Computed values

Formula	Space group	System	Theory	Average volume per atom [Å³/atom]	lab value
C32H30O8S2	P-1	under 2 GPa	rVV10	9	C32H30O8S2 (P-1) at ambient pressure: volume = 9.78 Å³/atom (100 K, diffraction)
CuMg5	P4/mmm	-	BEEF-vdW	21	-
ZnS	P3m1	at 4 GPa	Stillinger-Weber (force field)	19	ZnS (4-layer polytype, P63mc) at ambient pressure: volume = 19.81 Å³/atom (diffraction)
CN2Nb3	Immm	-	DFT (PBEsol)	11	-